We ran r²SCAN on Ga2ZnLi4 (110) (#63) and found that its work function is 3.49 eV. When VTi4N4 (#87) is calculated with r²SCAN, the maximum on-site magnetic moment is 1.22 Bohr magnetons, the saturation magnetization is 0.17 T, the absolute spin polarisation at the Fermi level is 36 % and the energy of the lowest non-ferromagnetic order relative to the ferromagnetic state is 31 meV per magnetic atom. When Cr11Rb8Cs2Te16 (#8) is calculated with HSE, the calculated lowest direct bandgap is 1.67 eV. We ran HSE on AcVO4 (Pnma) and found that its calculated band-gap energy is 5.40 eV. We ran r2SCAN+rVV10, quasi-harmonic to first order on Al3W4B4 (#71) and found that its r²SCAN orientation-averaged coefficient of linear thermal expansion at 300 K is 6.0 ×10⁻⁶ K⁻¹, its mean linear CTE (300–1000 K, r2SCAN) is 7.1 ×10⁻⁶ K⁻¹, its r2SCAN Grüneisen parameter γ at 300 K is 1.62 and its thermal pressure coefficient αK_T at 300 K calculated with r²SCAN is 4.56 MPa/K. When cristobalite-type boron arsenate (temperature: 300, grain: 20) is calculated with r²SCAN, the lattice thermal conductivity κL in the c direction at 300 K from the phonon BTE with the r2SCAN functional is 37.44 W/mK. When Ta4Cu2O11 (111) (#20) is calculated with r2SCAN+U, the surface energy per unit area is 1.19 J/m². When baddeleyite titanium dioxide is calculated with r²SCAN, the net spin moment is 0.00 μB/atom. When Bi5TiLa3 (#193) is calculated with r²SCAN, the cell volume per atom is 30.1 Å3/atom. When Bi5TiLa3 (P63/mcm) is measured, the volume is 29.26 Å³/atom (293 K, diffraction). We ran r²SCAN on delta-tantalum nitride and found that its net spin moment is 0.00 μB/atom. We ran r2SCAN+U on SrNi7Al6O18 (P-1) and found that its density is 5.16 g/cc and its signed distance to the hull of all other phases (positive above) is 57 meV atom⁻¹. We ran r2SCAN's bands and phonons, by Fröhlich's formula on monoclinic double perovskite MoCaSr2O6 and found that its dimensionless Fröhlich electron–phonon coupling for the carrier type with the stronger coupling is 10.4.